At the PET-OMAD-S (machine-learned potential) level, ZnCd$_5$SeS$_3$Te$_2$ (space group Cm) (-3% (010) biaxial strain) (remark: without LO-TO splitting) shows a highest Γ-point phonon frequency of 304 cm⁻¹.
According to PBEsol, the Y-Ta-Ru compound YTa$_2$Ru$_3$ (space group P4/mmm) (remark: without LO-TO splitting) has a highest Γ-point phonon frequency of 205 cm⁻¹.
At the HSE06 level, Ca3SnF2 (space group Cmcm) (remark: without LO-TO splitting) shows a highest Γ-point phonon frequency of 399 cm⁻¹.
At the r²SCAN level, Pd$_2$La$_2$PAsO$_2$ (space group P4mm) (remark: without LO-TO splitting) shows a highest Γ-point phonon frequency of 398 cm⁻¹.
At the HSE06 level, Hg$_2$Be$_2$STe$_3$ (space group Pmm2) (-3% (001) biaxial strain) (remark: without LO-TO splitting) shows a highest Γ-point phonon frequency of 520 cm⁻¹.
At the MACE-MPA-0 (machine-learned potential) level, the Nb-Ni-Cu compound NbNiCu$_2$ (space group P4mm) (using the MoNiCu$_2$ cell parameters) (remark: without LO-TO splitting) shows a highest Γ-point phonon frequency of 255 cm⁻¹.
At the PBEsol level, Hg$_4$ZnS$_5$ (mercury zinc sulfide) (space group I$\bar{4}$m2) (ε = +1% along [100], all other strain components zero) (remark: without LO-TO splitting) shows a highest Γ-point phonon frequency of 277 cm⁻¹.
At the Stillinger-Weber (force field) level, Cd3ZnSe4 (space group Amm2) (remark: without LO-TO splitting) shows a highest Γ-point phonon frequency of 303 cm⁻¹.
According to HSE06, BaRuAs (barium ruthenium arsenide) (space group P4/nmm) (biaxially strained by +2% in the (001) plane, cell otherwise fixed) (remark: without LO-TO splitting) has a highest Γ-point phonon frequency of 261 cm⁻¹.
At the PBEsol+D4+SOC level, Na2ThSb2 (space group P-3m1) (remark: without LO-TO splitting) shows a highest Γ-point phonon frequency of 182 cm⁻¹.
According to r²SCAN, NaRa2O6I (space group Fm-3m) (remark: without LO-TO splitting) has a highest Γ-point phonon frequency of 696 cm⁻¹.
According to rVV10, 1T-PtSe2 (space group P-3m1) (+0.75% shear strain between [11-20] and [0001]) (remark: without LO-TO splitting) has a highest Γ-point phonon frequency of 206 cm⁻¹.
At the r²SCAN level, Hg2Cu3S3Te2 (space group R3m) (remark: without LO-TO splitting) shows a highest Γ-point phonon frequency of 320 cm⁻¹.
According to optPBE-vdW, the Nb-V-Au compound NbVAu$_2$ (space group P4/mmm) (-1.5% (110) biaxial strain) (remark: without LO-TO splitting) has a highest Γ-point phonon frequency of 197 cm⁻¹.
At the PBEsol level, Hg$_2$Cd$_4$Se$_4$TeS (space group Cm) (remark: without LO-TO splitting) shows a highest Γ-point phonon frequency of 254 cm⁻¹.
At the HSE06 level, the In-Sc-Hf compound InSc$_2$Hf (space group P4/mmm) (remark: without LO-TO splitting) shows a highest Γ-point phonon frequency of 200 cm⁻¹.
According to HSE06, the Sc-Cd compound ScCd$_2$ (space group P6/mmm) (using the ScZn$_2$ cell parameters) (remark: without LO-TO splitting) has a highest Γ-point phonon frequency of 270 cm⁻¹.
According to r²SCAN, wurtzite ZnTe (space group P63mc) (+3% biaxial strain in the (11-20) plane) (remark: without LO-TO splitting) has a highest Γ-point phonon frequency of 169 cm⁻¹. When unstrained ZnTe (zinc blende, F-43m) is measured, the highest zone-centre phonon is 177 cm⁻¹ (single crystal, 300 K, off-resonance Raman).
According to r²SCAN, K$_2$PtS$_2$ (potassium platinum sulfide) (space group Immm) (+2% (010) biaxial strain) (remark: without LO-TO splitting) has a highest Γ-point phonon frequency of 347 cm⁻¹.
According to AM05, NaLiTlSb (sodium lithium thallium antimonide) (space group R3m) (remark: doubtful: it relaxed to a cell whose proportions differ from the given one's by over 8%; without LO-TO splitting) has a highest Γ-point phonon frequency of 363 cm⁻¹.
At the r²SCAN level, MgTaCo2 (space group P4/mmm) (remark: without LO-TO splitting) shows a highest Γ-point phonon frequency of 298 cm⁻¹.
According to r²SCAN, CaHgBr2 (space group R-3m) (remark: without LO-TO splitting) has a highest Γ-point phonon frequency of 233 cm⁻¹.
According to r²SCAN+D3(BJ), HfTi$_2$S$_6$ (hafnium titanium sulfide) (space group R$\bar{3}$) (using the HfZr$_2$S$_6$ cell parameters) (remark: doubtful: the cells may differ in a second way, such as a distortion that only some of them made, so their differences needn't come from the stated change; without LO-TO splitting) has a highest Γ-point phonon frequency of 329 cm⁻¹.
According to PET-OMAD-S (machine-learned potential), Cu$_4$Mg$_4$As$_3$P (space group I4mm) (remark: without LO-TO splitting) has a highest Γ-point phonon frequency of 297 cm⁻¹.